{"formula": "Cd2SeTe3Zn2", "sg": "No. 38", "xc": "r²SCAN", "atomic volume [Å^3/atom]": 30}
{"formula": "AlN2Sc", "sg": "No. 166", "case": "-1.6% axial strain in the [11-20] direction", "xc": "GGA-PBEsol", "atomic volume [Å^3/atom]": 10}
{"formula": "Fe3Ge2Sn", "sg": "No. 191", "case": "-0.5% axial strain in the [11-20] direction", "xc": "BEEF-vdW", "atomic volume [Å^3/atom]": 16}
{"formula": "Mg2NbO3", "sg": "No. 12", "xc": "PET-OMat-S (machine-learned potential)", "atomic volume [Å^3/atom]": 10}
{"formula": "stannite-type Cu2GeS4Zn", "xc": "rev-vdW-DF2", "atomic volume [Å^3/atom]": 19}
{"formula": "HgZn2S2Te", "sg": "P3m1", "xc": "GGA-PBEsol", "atomic volume [Å^3/atom]": 24}
{"formula": "AlB2-type B2V", "xc": "MACE-MPA-0 (machine-learned potential)", "atomic volume [Å^3/atom]": 8, "lab value": "volume = 7.93 Å³/atom (295 K, diffraction)"}
{"formula": "AlCdN3Si", "sg": "No. 4", "xc": "HSE", "atomic volume [Å^3/atom]": 11}
{"formula": "beta-Ge3N4", "case": "ε_biax = -2% in the (10-10) plane", "xc": "r²SCAN", "atomic volume [Å^3/atom]": 12}
{"formula": "Ag2CdS4Sn", "sg": "No. 6", "xc": "r2SCAN+rVV10", "atomic volume [Å^3/atom]": 24}
{"formula": "Rh2V", "sg": "No. 63", "xc": "HSE", "atomic volume [Å^3/atom]": 13}
{"formula": "AlHf2Rh6Sc3", "sg": "No. 71", "case": "ε_biax = -1.2% in the (010) plane", "xc": "MACE-MPA-0 (machine-learned potential)", "atomic volume [Å^3/atom]": 16}
{"formula": "Ag3Ga", "sg": "No. 221", "case": "ε_biax = +0.8% in the (111) plane", "xc": "r²SCAN", "atomic volume [Å^3/atom]": 17}
{"formula": "CsAlBiH", "sg": "P3m1", "xc": "r²SCAN", "atomic volume [Å^3/atom]": 30}
{"formula": "moncheite (PtTe2)", "xc": "GGA-PBEsol", "atomic volume [Å^3/atom]": 24, "lab value": "volume = 24.43 Å³/atom (diffraction)"}
{"formula": "NbMn4In", "sg": "F-43m", "xc": "MS-B86bl", "remark": "doubtful", "atomic volume [Å^3/atom]": 13}
{"formula": "SrCaMg2", "sg": "C2/m", "xc": "r²SCAN", "atomic volume [Å^3/atom]": 34}
{"formula": "AsGeTe2Zr2", "sg": "No. 115", "xc": "HSE06+D3(BJ)", "atomic volume [Å^3/atom]": 21}
{"formula": "Br4GaHg", "sg": "No. 2", "xc": "r2SCAN+D3(BJ)+SOC", "atomic volume [Å^3/atom]": 31}
{"formula": "Al5Rh", "sg": "No. 189", "xc": "MACE-MPA-0 (machine-learned potential)", "atomic volume [Å^3/atom]": 15}
{"formula": "BiNb2Ta3", "sg": "No. 65", "xc": "mBEEF", "atomic volume [Å^3/atom]": 18}
{"formula": "CsMgSe3Y", "sg": "No. 63", "xc": "PET-OMAD-S (machine-learned potential)", "atomic volume [Å^3/atom]": 30}
{"formula": "AuCuSb2Sn2", "sg": "No. 115", "xc": "SevenNet-0 (machine-learned potential)", "atomic volume [Å^3/atom]": 25}
{"formula": "Cd2Mg2SSe3", "sg": "No. 44", "xc": "GGA-PBEsol", "atomic volume [Å^3/atom]": 21}
{"formula": "AsBr6K2Tl", "sg": "No. 146", "xc": "SevenNet-l3i5 (machine-learned potential)", "atomic volume [Å^3/atom]": 39}
{"formula": "CaMg2Te3", "sg": "No. 164", "xc": "PBEsol+D3", "atomic volume [Å^3/atom]": 27}
{"formula": "SSe2Y2", "sg": "No. 71", "case": "ε_biax = -1.5% in the (100) plane", "xc": "PET-OMAD-S (machine-learned potential)", "atomic volume [Å^3/atom]": 26}
{"formula": "As4B2Ga3N", "sg": "No. 160", "xc": "SCAN+rVV10", "atomic volume [Å^3/atom]": 17}
{"formula": "Al2GaIn3Sb6", "sg": "No. 12", "xc": "PET-OMat-S (machine-learned potential)", "atomic volume [Å^3/atom]": 27}
{"formula": "Ca3Mn2O5", "sg": "No. 71", "xc": "r2SCAN+rVV10", "atomic volume [Å^3/atom]": 12}
{"formula": "IO6ScSn", "sg": "No. 149", "case": "ε_biax = +1.2% in the (0001) plane", "xc": "r²SCAN", "atomic volume [Å^3/atom]": 14}
{"formula": "S3Se2TeZr3", "sg": "No. 8", "xc": "rVV10", "atomic volume [Å^3/atom]": 26}